Computed values

crystal  space group  case  functional  remark  volume [Å³ per atom]  expt.
GaBN2  Pmc21  -  r2SCAN  -  8.4  -
TaAu  Cmme  -  PBEsol  -  17.2  -
3R-tungsten(IV) selenide  R3m  -  PET-OMAD-S+D3(BJ) (machine-learned potential)  -  18.8  WSe2 (P63/mmc): volume 20.15 Å³/atom (diffraction)
chalcopyrite magnesium germanium diarsenide  -  -  HSEsol  -  24.2  -
TiNi₅  Cmmm  -  PET-OMat-S (machine-learned potential)  -  11.4  -
Cu2CdPbS2Se2  Fmm2  -  r2SCAN  -  23.7  -
ordered Mg₀.₆Zn₀.₂Cd₀.₂  Imm2  -  r2SCAN  -  20.8  -
AgCl (silver monochloride)  P6₃mc  -  PET-OMat-S (machine-learned potential)  -  27.6  AgCl (Fm-3m): volume 21.33 Å³/atom (diffraction)
Ba₃SeTe₂  Immm  -  PBEsol  -  39.5  -
Au₅Pd  R32  -  EAM (force field)  -  16.6  -
Fe₂CoIr₆  P3̄1m  (0001)-plane biaxial strain: +4.5%  PET-OMat-S (machine-learned potential)  -  14.5  -
ZrSSe  P3m1  (0001)-plane biaxial strain: +3%  LDA  -  23.2  -
W₃TaN₄  Pm  -  PBEsol  -  11.9  -
ordered Sn₀.₅Si₀.₃₇₅Ge₀.₁₂₅  Cm  -  PET-MAD-S 1.6 (machine-learned potential)  -  27.7  -
Ge5C3  R3m  -  PBEsol  -  14.9  -
CaHfAu₂  P4/mmm  -  PBEsol  -  21.1  -
BaSrAl₄O₈  P3̄1m  -  r²SCAN+D4  -  13.5  -
Nb2NiAl3  R-3m  -  HSE06  -  14.7  -
Ti2Ag  I4/mmm  -1% uniaxial strain along [001]  r2SCAN  -  17.1  -
GaAlTeS  P3m1  -  LDA  -  25.1  -
Cd4BeTe5  R3m  +2% uniaxial strain along [0001]  MACE-MPA-0 (machine-learned potential)  -  34.1  -
AgCuIn₂Bi₂  F222  -  HSE06  doubtful: it relaxed to a cell whose proportions differ from the given one's by over 8%  23.9  -
SrCdC₂N₄  R3̄m  1/1 superlattice  PBEsol  -  14.9  -
YIrH6  R-3m  -  HSE06  -  8.3  -
KSbS₂  P3̄m1  -  HISS  -  26.0  -
ordered CsCl₀.₂I₀.₈  Immm  -  PBEsol  -  52.6  -
Ba4Zn4SiGePb2  Imm2  -  PBEsol  -  29.1  -
1T-vanadium(IV) selenide  -  +2% uniaxial strain parallel to [0001]  LDA  doubtful  18.4  -
Be2SnSiAs4  I-4  -1.6% biaxial strain in the (110) plane  r2SCAN  -  20.1  -
stannite-type copper cadmium tin selenide  -  -  LDA  -  23.2  volume 24.26 Å³/atom (diffraction)
Ag₂Ga₂STe₃  C2  -  HISS+SOC  -  28.0  -
In₂NAs  P3m1  -  PBEsol  -  21.2  -